DFT results

Formula	Space group	System	Method	Volume [A^3/atom]	observed
SrLa2InN	P4/mmm	-	PET-MAD-S 1.6 (machine-learned potential)	27.2	-
Al4NPAs2	No. 38	-	GFN1-xTB (tight binding)	19.0	-
ThOHCl	No. 166	-	rVV10	17.0	-
RbNa2H3	Immm	-	r²SCAN+D4	18.1	-
AgSCO3F3	No. 148	-	HSE06+D3(BJ)	14.8	volume = 14.78 Å³/atom (100 K, diffraction)
lead niobate	No. 12	-	DFT-r2SCAN	14.9	PbNb2O6 (R3m): volume = 13.62 Å³/atom (diffraction)
2H-GaCuO2	-	-	PET-MAD-S 1.6 (machine-learned potential)	10.9	GaCuO2 (R-3m): volume = 11.32 Å³/atom (diffraction)
V2WB6	No. 166	-	DFT-HSE06	8.0	-
SrPbSSe	No. 123	-	PET-MAD-S 1.6 (machine-learned potential)	28.6	-
Ga4P3Bi	No. 215	-	DFT-PBEsol	22.6	-
zinc-blende magnesium sulphide	-	-	DFT-PBEsol	22.5	MgS (Fm-3m): volume = 17.61 Å³/atom (diffraction)
vacancy-ordered double perovskite cesium tin(IV) bromide	-	-	optB88-vdW	35.9	-
BeZnSnSiAs4	I-4	-	r²SCAN-L	22.1	-
Cs2TlIrCl6	No. 225	-	MACE-MPA-0 (machine-learned potential)	33.5	-
Y2Rh4AlGa3	No. 38	-	DFT-r2SCAN	17.7	-
tungsten hemiboride	No. 140	-	DFT-PBEsol	12.1	volume = 12.26 Å³/atom (diffraction)
Na2HOCl	No. 11	-	SevenNet-l3i5 (machine-learned potential)	16.0	-
A15 triniobium germanide	-	-0.75% strain applied along the [110] axis	DFT-r2SCAN	17.0	unstrained Nb3Ge (Pm-3n): volume = 17.25 Å³/atom (diffraction)
TiNbCu3Al	No. 38	-	DFT-PBEsol	13.9	-
InGa2P3	No. 119	2 GPa	DFT (LDA)	21.0	-
SrGeNb2O8	No. 12	-	DFT-r2SCAN	15.0	-
SrBeSbH	No. 156	+3% strain applied along the [0001] axis	DFT-HSE06	19.4	-
IrRhCdPb	No. 216	-	DFT-r2SCAN	17.4	-
NbZrCN	No. 160	-	DFT-r2SCAN	11.7	-